First-principles data

Ca2Tl2N (space group P-3m1, no. 164), spin-orbit: if heavy
functional: Ziman's formula (on r2SCAN's electron-phonon coupling, with PBEsol's spin-orbit correction)
temperature coefficient of the phonon-limited resistivity at 300 K (r2SCAN, with any spin-orbit correction): 0.339 % per K

chalcopyrite zinc silicon arsenide (space group I-42d, no. 122)
functional: Boltzmann equation in r2SCAN
off-diagonal share of the lattice thermal conductivity at 300 K from r2SCAN Boltzmann transport: 0.71 %
lattice thermal conductivity anisotropy ratio κ_max/κ_min at 300 K (BTE, r2SCAN): 1.08
lowest directional κ_L at 300 K (r2SCAN): 20.8 W/(m·K)
mean fractional phonon linewidth at T = 300 K from r²SCAN Boltzmann transport calculations: 0.46 %
κ_l,avg (300 K, phonon BTE, r2SCAN): 21.98 W/(m·K)
measured: thermal conductivity = 0.14 W/(cm K) (300 K)

Ca3Sn2O7 (space group Cmc2_1, no. 36)
functional: r2SCAN+rVV10
heat of formation: -2.68 eV per atom

ZnBeO2 (space group Pna2_1, no. 33)
functional: r2SCAN, from the elastic constants
longitudinal sound velocity v_l (polycrystalline average): 7.83 km s⁻¹
S-wave velocity V_S of the polycrystalline aggregate: 4.23 km s⁻¹
Θ_D (elastic): 675 K

Sc3Zn11 (space group Immm, no. 71)
functional: DFT (r2SCAN)
bulk modulus B: 92 GPa

Sr5Ti5O13 (space group P4/m, no. 83)
functional: DFT (r2SCAN)
remark: the magnetic order is undecided
magnetic moment: 0.17 μ_B/atom

Sr2CaSn2N2 (space group P2_1/m, no. 11)
functional: PBEsol with the coupling to phonons
linear specific heat coefficient: 3.58 mJ/(mol K²)

Mg3Au2In (space group P-3m1, no. 164)
functional: DFT (r2SCAN)
calculated band-gap energy: 0.00 eV

Ti2SiAsTe2 (space group P-4m2, no. 115)
functional: r2SCAN+rVV10
bulk modulus B: 52 GPa

monoclinic hafnium molybdate (space group C2/c, no. 15)
functional: DFT (r2SCAN)
heat of formation: -2.55 eV per atom

CaNi(CO3)2 (space group R-3, no. 148)
functional: Boltzmann equation in r2SCAN+U
remark: without scattering by spins
κ_lat anisotropy ratio (max/min) at 300 K from BTE calculations using r2SCAN with a Hubbard U correction: 1.21
lattice thermal conductivity κ_l along the lowest-conductivity direction, calculated with r²SCAN+U at 300 K: 6.06 W/(m·K)
r2SCAN+U BTE lattice thermal conductivity κ_lat at 300 K, averaged over x, y and z: 6.90 W/(m·K)

defect chalcopyrite zinc indium telluride
functional: r2SCAN's bands fitted to HSE06's (with spin-orbit coupling)
HSE06 band gap of the underlying bands, including spin–orbit coupling: 1.45 eV

ZnTa2O6 (space group Pbcn)
functional: hybrid DFT (HSE06)
heat of formation: -2.65 eV per atom

wurtzite-stannite Ag2HgGeS4
functional: DD-r2SCANH with spin-orbit coupling
DD-r2SCANH minimum direct gap minus fundamental gap: 0.00 eV

Hf4NbC4 (space group I4/m, no. 87)
functional: DFT (r2SCAN)
atomic volume: 13.6 A^3/atom

chalcopyrite zinc silicon phosphide (1 0 0) (space group I-42d, no. 122)
functional: r2SCAN+rVV10
γ_surf: 1.28 J/m^2

Dy2TeSe2 (space group Immm)
functional: hybrid DFT (HSE06)
remark: 4f levels left out
calculated E_g (direct): 2.52 eV
calculated E_g (with SOC): 1.86 eV

Mg3CdSe4 (space group P-43m, no. 215)
functional: DFT (r2SCAN)
calculated density: 3.87 g/cm³
energy relative to competing phases: 5 meV per atom
E_coh per atom: 3.33 eV per atom

La2MgMnO6 (space group P21/c)
functional: DFT (r2SCAN)
atomic volume: 11.7 A^3/atom

MgHg4Te5 (space group I-4, no. 82), temperature: 300
functional: hybrid DFT (HSE06)
c-axis κ_l at T = 300 K obtained by solving the BTE at the HSE06 level: 1.03 W/(m·K)

UNi2Si2 (space group I4/mmm, no. 139)
functional: DFT (r2SCAN)
bulk modulus B: 147 GPa

Mg2Mn3O8 (space group R-3m, no. 166)
functional: r2SCAN+U
calculated band-gap energy: 2.30 eV

AgInTeSe (space group Cc, no. 9)
functional: r2SCAN+rVV10
calculated density: 5.86 g/cm³
energy relative to competing phases: 7 meV per atom
E_coh per atom: 3.16 eV per atom

Li2ThAu4 (space group I4/mmm, no. 139)
functional: DFT (r2SCAN)
atomic volume: 18.9 A^3/atom

CeMo2O8 (space group P-3m1)
functional: r2SCAN+D4
calculated density: 4.48 g/cm³
energy relative to competing phases: 33 meV per atom

Cu2HgGeTeS3 (space group Cm)
functional: DFT (r2SCAN)
κ_lat along the a axis at 300 K from the phonon Boltzmann equation in r2SCAN: 1.45 W/(m·K)
phonon thermal conductivity along b at 300 K from r²SCAN Boltzmann transport calculations: 1.43 W/(m·K)
r2SCAN BTE lattice thermal conductivity along c at 300 K: 1.24 W/(m·K)
phonon mean free path at 50% cumulative lattice thermal conductivity at 300 K (BTE, r2SCAN): 52.6 nm
isotropic average of the lattice thermal conductivity tensor at 300 K without isotopic disorder (phonon Boltzmann equation, r2SCAN meta-GGA): 1.33 W/(m·K)
r2SCAN BTE 4ph share of heat-carrying phonon scattering at T = 300 K: 25.2 %

Nb4CoSi (space group I422, no. 97)
functional: DFT (r2SCAN)
heat of formation: -0.38 eV per atom

Cd2ZnSe3 (space group Cc, no. 9)
functional: r2SCAN+rVV10
κ_lat along the a axis at 300 K from the phonon Boltzmann equation in r2SCAN: 4.44 W/(m·K)
phonon thermal conductivity along b at 300 K from r²SCAN Boltzmann transport calculations: 3.92 W/(m·K)
r2SCAN BTE lattice thermal conductivity along c at 300 K: 4.02 W/(m·K)
phonon mean free path at 50% cumulative lattice thermal conductivity at 300 K (BTE, r2SCAN): 136.1 nm
isotropic average of the lattice thermal conductivity tensor at 300 K without isotopic disorder (phonon Boltzmann equation, r2SCAN meta-GGA): 4.17 W/(m·K)
r2SCAN BTE 4ph share of heat-carrying phonon scattering at T = 300 K: 21.1 %
measured: Cd2ZnSe3 (alloy, P63mc): thermal conductivity = 2.449 W/(m K) (295 K, photopyroelectric diffusivity and effusivity)

Zn2WO4 (space group C2/c, no. 15)
functional: r2SCAN+U
heat of formation: -1.71 eV per atom

Sc3NiSn2 (1 0 1) (space group Pnma, no. 62)
functional: r2SCAN+rVV10
E_vac − E_F: 3.48 eV

SmCdGa (space group P-62m)
functional: DFT (r2SCAN)
width of the photon-energy interval showing hyperbolic behaviour: 0.00 eV
chroma in the L*a*b* color space: 3
lightness in CIE L*a*b* colour space: 80
a*: -3
colour coordinate b*: -1
smallest principal plasma frequency ħω_p: 1.08 eV

Ag2CdSiSe4 (space group I-42m, no. 121)
functional: r2SCAN+rVV10
rigidity modulus: 13 GPa
tensile modulus: 36 GPa